Calculated properties

[r2SCAN meta-GGA] SnIrMg (F-43m), metal: Mg: reduction limit against Mg = 0.29 V, capacity for Mg of the first step of reduction = 160 mAh/g, oxidation limit against Mg = 0.29 V, capacity for Mg of the first step of oxidation = 96 mAh/g
[r²SCAN+rVV10] PdCuPb (P63/mmc), (10-12) surface: surface energy = 0.63 J/m²
[r2SCAN meta-GGA] OsUB4 (Cmmm): density = 12.70 g/cm³, energy above competing phases = -30 meV/atom, cohesive energy = 6.92 eV/atom, states at Fermi level = 0.45 per eV per atom
[PBEsol] ZrO2: monoclinic ZrO2 with 3 C and 1 H added, and 2 O removed, in charge state +1, structure 01695b: energy from the start = -4.69 eV
[RPBE] B2 TiOs (Pm-3m), (110) surface (remark: on (110), nearest to Os and Ti): energy of N2's fragments side by side in RPBE = -1.08 eV
[r2SCAN meta-GGA] kyanite-type Al2GeO5 (P-1): density = 4.43 g/cm³, energy above competing phases = -7 meV/atom, cohesive energy = 5.90 eV/atom
[HSE06 hybrid DFT] Hg2AlTaO6 (R-3): calculated least direct gap = 2.62 eV
[r2SCAN meta-GGA] Ni3Hf2Ge4 (Cmce): formation energy = -0.51 eV per atom
[DFT (PBEsol)] PrFeSi (P4/nmm) (remark: 4f levels left out): calculated band gap = 0.00 eV
[DFT (PBE)] ThSn2 (Cmcm), (010) surface: surface energy = 0.96 J/m²
[r2SCAN meta-GGA] Tc2ThSi2 (I4/mmm): formation energy = -0.69 eV per atom
[DD-RSH-CAM, with the vacuum from r²SCAN+rVV10] TaCu3Te2Se2 (0 1 0) surface (Cmm2): ionisation energy by DD-RSH-CAM = 5.00 eV, electron affinity by DD-RSH-CAM = 2.94 eV
[HSE06+D3] AlCuSiSe4 (I-4): calculated band gap = 3.08 eV
[r²SCAN+U, at the ground state's structure] Ca2SiS4 (Pnma), site: Ca2: estimated depth of Eu²⁺'s 5d level below the conduction band = 0.44 eV
[HSE06 hybrid DFT] epsilon-bismuth sesquioxide: calculated least direct gap = 3.27 eV [lab value: Bi2O3 (β, tetragonal, P-421c): band gap = 2.58 eV]
[r²SCAN+rVV10] Rb2PdF4 (C2/m): density = 4.44 g/cm³, energy above competing phases = -3 meV/atom, cohesive energy = 3.77 eV/atom
[r²SCAN+rVV10] PdNiO4 (1 0 0) surface (P2/c): semilocal electron affinity = 6.98 eV, semilocal ionisation energy = 8.16 eV
[r2SCAN meta-GGA] RuAc2SiAs (P4/nmm): formation energy = -1.13 eV per atom
[r2SCAN meta-GGA] TiInAsO6 (P312): calculated least direct gap = 2.79 eV
[r2SCAN meta-GGA] Y3S7 (Im-3m): net magnetic moment = 0.14 μB per atom
[DFT (PBE)] barium monosilicide (BaSi) (Pnma): formation energy = -0.44 eV per atom [lab value: BaSi (Cmcm): formation enthalpy = -100.2 kJ/mol, or -0.5193 eV/atom (powder, Knudsen effusion vapour pressures)]
[the study of a defect (r²SCAN, against HSE06's band edges)] K2Re3Se6 (C2/c), interstitial H: defect's formation energy in mid-gap, under the growth that favours it = 1.53 eV, formation energy of interstitial H⁺ at the valence-band top = 0.55 eV
[HSE06 defect energies in mass action] WSe2 grown in a hydrogen ambient (10^−4 bar, 1100 °C, anion share 0.5) with Nb at a doping level of 10^20.7 cm⁻³ and given a post-growth anneal at 675 °C: log10 of the holes per cm³ = 20.70, log10 of the solubility per cm³ = 21.03, supersaturation = -0.228 eV
[r²SCAN] hexagonal 4H-SiC with Al at a doping level of 10^20.7 cm⁻³ (growth conditions: 2200 °C, anion share 0.7): log10 of the holes per cm³ = 20.70, supersaturation = 0.0929 eV